Computed values

[GW (G0W0@PBE)] orthorhombic FeS2 (remark: doubtful: differences from other cells or methods may come from unequal k-meshes, smearings or other settings): calculated direct band gap = 1.024 eV
[GW (G0W0@PBEsol)] anatase TiO2 (I41/amd), -1.5% biaxial strain in the (001) plane: calculated direct band gap = 4.194 eV; vs experiment: unstrained TiO2 (anatase, I41/amd): smallest direct gap = 3.5 eV
[PBE] Ti3HfO8 (Cmmm), biaxially strained by +1.5% in the (010) plane: calculated direct band gap = 1.984 eV
[HSE06] tetragonal perovskite TiBaO3, pressure: 7.5 GPa: calculated direct band gap = 3.568 eV; vs experiment: TiBaO3 (tetragonal, P4mm) at ambient pressure: smallest direct gap = 3.13 eV (single crystal, 298 K, from k^2 extrapolation, optical absorption edge)
[HSE06@PBE] Cd2SeTe (Pmc21): calculated direct band gap = 1.346 eV
[PBE+D3(BJ)] ZnBaF4 (R-3m), pressure: 10 GPa: calculated direct band gap = 4.774 eV
[HSE06@PBE] PbZrO3 (Pbam): calculated direct band gap = 3.839 eV
[r2SCAN+rVV10] InAlN2 (P-6m2): calculated direct band gap = 0.258 eV; vs experiment: Al0.5In0.5N (alloy, wurtzite, P63mc): optical gap = 2.56 eV (film, sputtered on sapphire, degenerate n-type 10^20-10^21 cm-3, Burstein-Moss shifted)
[r2SCAN+D3(BJ)] Janus SnSSe (P3m1), biaxially strained by +1% in the (0001) plane, cell otherwise fixed: calculated direct band gap = 1.435 eV
[r2SCAN] α-Ge3N4, biaxially strained by +1% in the (10-10) plane: calculated direct band gap = 2.651 eV
[PBEsol] wurtzite BAs (P63mc): calculated direct band gap = 2.129 eV; vs experiment: BAs (F-43m): smallest direct gap = 4.12 eV (298 K, ellipsometry)
[vdW-DF-C09] Sc2Ga3Sb5 (Imm2): calculated direct band gap = 0.764 eV
[LDA] InAgClBr (Amm2), -1% axial strain in the [100] direction: calculated direct band gap = 1.652 eV
[GW (G0W0@PBE)] Ba4Te3Se (Pm-3m): calculated direct band gap = 2.533 eV
[r2SCAN] ScLaBr4Cl2 (Pm), +0.75% axial strain in the [001] direction: calculated direct band gap = 2.791 eV
[LDA] HCdOBr (P63mc), at the lattice parameters of HCdOCl: calculated direct band gap = 1.655 eV
[HSE06@PBE] InYBa2Te5 (Cmc21): calculated direct band gap = 1.349 eV; vs experiment: band gap = 1.36 eV (powder, diffuse reflectance)
[PBEsol] hexagonal diamond Si (P63/mmc): calculated direct band gap = 0.960 eV; vs experiment: Si (Fd-3m): smallest direct gap = 3.5 eV (single crystal, approximate)
[PBEsol] Mg2Zn3O5 (I-4m2), +1.5% uniaxial strain along [001]: calculated direct band gap = 1.304 eV; vs experiment: Zn0.6Mg0.4O (alloy, wurtzite, P63mc): optical gap = 4.35 eV (film, 298 K, direct-gap plot, excitonic edge, barrier layer, optical transmittance)
[WC] AsI3, sheet, +1% biaxial strain in its plane: calculated direct band gap = 2.312 eV
[PBE0@PBE] Ge5SiP6 (Cm), -1.2% uniaxial strain along [100]: calculated direct band gap = 1.353 eV
[PBE+D3(BJ)] Sb2Te2S (R3m): calculated direct band gap = 0.450 eV
[HSE06] GaBP2 (P-4m2), pressure: 5 GPa: calculated direct band gap = 1.322 eV
[GW (G0W0@PBE)] ScGe2SbTe5 (P3m1), biaxially strained by -1.2% in the (0001) plane: calculated direct band gap = 0.573 eV
[LDA] NbTaO5 (P2/m), biaxially strained by +1% in the (100) plane: calculated direct band gap = 1.540 eV
[PBE+D3(BJ)] MoWS4 (R3m), biaxially strained by +2.25% in the (0001) plane, cell otherwise fixed: calculated direct band gap = 1.312 eV; vs experiment: unstrained MoWS4 (alloy, P63/mmc): smallest direct gap = 1.85 eV (photoluminescence)
[PBE0] InGaAs2 (P3m1): calculated direct band gap = 1.469 eV; vs experiment: Ga0.5In0.5As (alloy, F-43m): band gap = 0.75 eV
[HSEsol] SnGeO4 (Cmmm), +1.5% axial strain in the [001] direction: calculated direct band gap = 2.628 eV
[GW (G0W0@PBE)] anatase HfO2 (I41/amd): calculated direct band gap = 6.566 eV; vs experiment: HfO2 (phase not stated): smallest direct gap = 5.9 eV
[HSE06] AlBN2 (P-6m2), at 2 GPa: calculated direct band gap = 3.452 eV
[HSE06] SiGe5N8 (Pm): calculated direct band gap = 3.664 eV
[GFN1-xTB (tight binding)] zinc-blende GeC (F-43m), biaxially strained by +1% in the (001) plane: calculated direct band gap = 2.826 eV